First-principles data

* CeThO4 in P4/mmm, tetragonal: PBEsol magnetic moment per atom 0.0 μB/atom
* Ni5Ir2Al5Si3 in R3m, rhombohedral, no spin: r2SCAN crystallographic density Dx 7.91 g/cm³, atomisation energy per atom 5.27 eV per atom, DOS at the Fermi level 0.299 per eV per atom
* trisilver arsenate (Ag3AsO4) in P-43n, cubic: r2SCAN V/N 14 Å³ per atom; vs experimental value: volume 14.31 Å³/atom (diffraction)
* B7AsP6 in R3, rhombohedral: HSE06 theoretical smallest direct gap 2.98 eV, theoretical E_gap with SO coupling 1.92 eV
* MgTiO2(10-11) in P63/mmc, hexagonal: r2SCAN specific surface energy 1.7 J/m²
* Ir3CdSn4 in Pmn21: LDA crystallographic density Dx 12.11 g/cm³, formation energy ΔEcp relative to the most competing phases 89 meV/atom, DOS at the Fermi level 0.45 per eV per atom
* RuGaAl(105) in I4mm, tetragonal: r2SCAN specific surface energy 1.8 J/m²
* MgZn2Be2Te5 in I-4m2, tetragonal: r2SCAN crystallographic density Dx 4.98 g/cm³, formation energy ΔEcp relative to the most competing phases 33 meV/atom, atomisation energy per atom 2.95 eV per atom
* Hf13Ge2N12(0001) in R-3m, rhombohedral: r2SCAN work function Φ 5.5 eV
* HfSn3O8 in Pmmm, orthorhombic, gap: HSE06, wavelength: 589, thickness: 500: r2SCAN with independent particles and HSE06's gap, at long wavelengths independent-particle refractive index in the long-wavelength limit 1.96, Δn(ω→0) in the IPA 0.089
* Ni2Pt3 in P-1, triclinic: r2SCAN V/N 14 Å³ per atom
* TlMn15S15Cl in R3m: HSE06 crystallographic density Dx 4.36 g/cm³, formation energy ΔEcp relative to the most competing phases 124 meV/atom